Simulation summary

1. clinopyroxene CaCoSi2O6, under uniaxial strain of -1% in the [010] direction: DFT (PBEsol) cell length a 9.906 Å, b 8.751 Å, unit-cell parameter c 5.197 Å, D_calc 3.842 g/cm^3, average nearest-neighbor distance 1.737 Å, shortest Ca nearest-neighbour distance 2.318 Å; vs measured: CaCoSi2O6 (C2/c): a = 9.806, b = 8.952, c = 5.245 Å (powder X-ray diffraction, on the paper's own axes)